First-principles data

Pb2TiFeO6 in P4/mmm; PET-OMat-S (machine-learned potential) (remark: without LO-TO splitting); ω_max(Γ): 540 cm-1
cubic perovskite barium zirconate, ε_[111] = +1.6%, uniaxial; DFT-LDA (remark: without LO-TO splitting); ω_max(Γ): 522 cm-1; vs experiment: unstrained BaZrO3 (cubic perovskite, Pm-3m): highest zone-centre phonon 516 cm⁻¹ (single crystal, infrared reflectivity with Kramers-Kronig analysis)
TaNbCo4 in P-6m2, under biaxial strain of +1.2% in the (0001) plane; GGA-PBEsol; density of states within about 0.4 eV of the Fermi energy: 1.384 states/eV per atom; degree of spin polarisation around E_F: -10.25 %; E(ε) − E(0): 3.776 meV per atom
Hg6STe5 in Cm; PET-OMat-S (machine-learned potential); wavenumber of the lowest-lying optical phonon at the Brillouin zone centre (negative if imaginary): 15.46 cm-1